Calculated properties

With anisotropic Eliashberg theory in r²SCAN, we obtain for C2 Rh1 Ti3 (P63/mmc) a Tc (anisotropic Eliashberg, r2SCAN, any SOC correction included) of 0.0 K.

Calculations on NiPdGe (P-62m) (spin-orbit: if heavy) with anisotropic Eliashberg theory in r²SCAN yield a Tc (anisotropic Eliashberg, r2SCAN, any SOC correction included) of 0.0 K.

With AMSET without the carriers' screening of phonons (r²SCAN's bands fitted to HSE06's, with spin-orbit coupling), we obtain for Ag1 In1 Se1 Te1 (I212121) a μh (AMSET, 300 K) of 61 cm²/Vs, an AMSET power factor S²σ at optimal hole doping at 300 K of 9.2 μW/(cm K²), a Seebeck coefficient calculated with AMSET at 300 K and a hole concentration of 10¹⁹ cm⁻³ of 284 μV/K, a dimensionless figure of merit at 300 K, optimized over hole concentration, for an assumed phonon thermal conductivity of 0.22, a hole mobility μh at 300 K along the second-highest-mobility axis (AMSET) of 64 cm²/Vs and a hole POP scattering rate at 300 K (undoped crystal) of 43.3 per ps.

With r²SCANh, we obtain for ordered Mg0.5Hg0.5Se (I-42d) a high-frequency dielectric constant of 6.13, a lowest Γ-point optical vibrational wavenumber of 30 cm-1 and a top of the phonon spectrum at Γ with the LO–TO correction applied of 310 cm-1.

Calculations on B2 Mo1 Ti1 (Amm2) with phonons alone in r²SCAN, at 300 K yield an electron mean free path λ (300 K) of 20.1 nm and a resistivity due to electron-phonon scattering at 300 K of 13.63 μΩ-cm.

With r²SCANh, we obtain for Li2 O13 Ti6 (C2/m) an enthalpy of formation of -3.21 eV per atom.

With r²SCAN+U, we obtain for Fe1 Mg30 O32 Pb1 (P4/mmm) a shear modulus of elasticity of 120 GPa and a Young's modulus of 288 GPa.

With Meep, on r²SCAN with the gap of HSE06, we obtain for Ca2 Mn1 O4 (I4/mmm) a WGP extinction ratio at 248 nm of 27.4 dB and a wire-grid transmittance T at λ = 248 nm of 47 %.

Calculations on Cu5 Na2 O14 Si4 (P-1) with r²SCAN+U (remark: without scattering by spins) yield a BTE-calculated LTC along the a axis at 300 K using r2SCAN+U of 4.58 W/mK, a b-axis κL at 300 K from the phonon BTE with r2SCAN+U of 3.44 W/mK, a r²SCAN+U Boltzmann transport lattice thermal conductivity κ_lat along [001] at 300 K of 4.84 W/mK, a phonon thermal conductivity κph in the direction where it is highest, from the Boltzmann equation with r2SCAN+U at 300 K of 7.28 W/mK and an average κL at 300 K without isotope scattering (r2SCAN+U, phonon BTE) of 5.29 W/mK.

With r²SCAN+U, we obtain for double perovskite Ba2MgMoO6 a calculated density of 6.14 g/cm3 and an E_compound − E_competing phases of -39 meV/atom.

Calculations on a (2 2 -1)-oriented Al1 Fe1 Na2 O12 Si4 surface (C2) with r²SCAN+U yield a γ_surf of 1.29 J/m².

Calculations on marcasite-type OsTe2 with HSE06 hybrid DFT yield a calculated band gap of 1.12 eV.

With r²SCAN+rVV10, we obtain for Gd1 O3 Ti1 (Pnma) a calculated band gap of 0.05 eV.

With r²SCAN0, we obtain for O5 Si1 Sr3 (I4/mcm) an atomic volume of 14.0 Å³ per atom. In experiments on O5 Si1 Sr3 (P4/ncc), the volume is 14.45 Å³/atom (diffraction).

With r2SCAN meta-GGA, we obtain for Cu3 O7 Sr2 Y1 (Pmmm) an atomic volume of 12.4 Å³ per atom.

With r2SCAN meta-GGA, we obtain for the (010) surface of SrNb2O6 (Pbcn) a VBM depth below vacuum of 7.38 eV.

Calculations on Ag1 In3 Sb2 Te2 (P-4m2) with r²SCAN+rVV10, harmonic yield a r2SCAN+vdW rms vibrational amplitude of Te per Cartesian direction at 298 K of 0.1341 Å.

Calculations on RuSi4P4 (P1) with Slack's formula on r²SCAN's elastic constants yield a lattice thermal conductivity estimated with the Slack equation at 300 K of 39.9 W/mK.

With r2SCAN meta-GGA, we obtain for CaZrO3 (R3c) an incompressibility of 156 GPa. Measurements on CaZrO3 (GdFeO3-type perovskite, Pnma) find a bulk modulus of 154 GPa (isothermal, from high-pressure compression).

Calculations on a (1 3 1)-oriented C6 Ta1 Ti5 surface (C2/m) with r2SCAN meta-GGA yield a γ_surf of 1.71 J/m².

Calculations on spinel Ni2GeO4 with Meep, on r²SCAN+U with the gap of HSE06 yield a WGP extinction ratio at 193 nm of 20.5 dB and a wire-grid transmittance T at λ = 193 nm of 37 %.

With r2SCAN meta-GGA, we obtain for epsilon-Bi2O3 (Pccn) a shear modulus of elasticity of 25 GPa and a Young's modulus of 59 GPa. Experiment gives Bi2O3 (β (tetragonal)) a Young's modulus of 90 GPa (490 nm film on fused quartz, (021) oriented, nanoindentation).

Calculations on Ir1 Mn5 (Cmmm) with r2SCAN meta-GGA yield an a* − b* of -1.2.

With r2SCAN meta-GGA, we obtain for Co2 Ge1 (Pnma) a shear modulus of elasticity of 86 GPa and a Young's modulus of 225 GPa.

Calculations on Ge1 Li2 Sr1 Te4 (I-42m) with AMSET without the carriers' screening of phonons (r²SCAN's bands fitted to HSE06's, with spin-orbit coupling) yield a POP share of the total hole scattering rate at 600 K (pure crystal) of 99 %, a p-type power factor anisotropy at 600 K (AMSET, best-axis peak over worst-axis value at the same doping) of 2.2, a (S²σ)_max for hole doping along the highest-PF axis (AMSET, T = 600 K) of 4.8 μW/(cm K²), an AMSET-predicted p-type electrical conductivity at a carrier density of 10¹⁹ cm⁻³ and T = 600 K of 23 S/cm and an AMSET carrier mobility at a p-type doping level of 10¹⁹ cm⁻³ and T = 600 K of 14 cm²/Vs.

Calculations on Li2Cu3 (P-1) with r²SCAN, from the optical spectrum yield a free-carrier plasma frequency ωp of 5.84 eV.

With phonons alone in r²SCAN, at 300 K, we obtain for Ca1 Ni2 Si1 (P63/mmc) an electron mean free path λ (300 K) of 9.2 nm and a ρph(300 K) from r2SCAN with any SOC correction of 11.62 μΩ-cm.

With HSE06 hybrid DFT, we obtain for Cd6 O8 Pt1 (Fm-3m) (temperature: 300) a κph at 300 K along the most thermally conductive direction, from the BTE at the HSE06 level of 4.70 W/mK, a mean phonon thermal conductivity κph at 300 K for isotopically pure material (Boltzmann transport, HSE06) of 4.73 W/mK, a proportion of heat-carrying phonon scattering due to 4-phonon interactions at 300 K (Peierls-Boltzmann equation, HSE06 hybrid functional) of 9.8 %, a κ-weighted median phonon MFP (HSE06, BTE, 300 K) of 50.2 nm, a BTE-calculated a-axis lattice thermal conductivity κL at T = 300 K at the HSE06 level of 4.70 W/mK and a HSE06 phonon thermal conductivity in the b direction at 300 K from Boltzmann transport theory of 4.70 W/mK.

Calculations on Al1 Se1 (R3m) with r²SCAN+D4 yield a calculated density of 3.50 g/cm3 and an E_compound − E_competing phases of 9 meV/atom.

With r2SCAN meta-GGA, we obtain for the (010) surface of Ag2ZnSiSe4 (Pc) a γ_surf of 0.20 J/m².

Calculations on Mg1 Ru5 Sc6 (Immm) with linear response in r²SCAN yield a total EPC strength of 0.26.

Calculations on Ge2Te3 (C2) with HSE06 hybrid DFT yield a calculated band gap of 1.40 eV.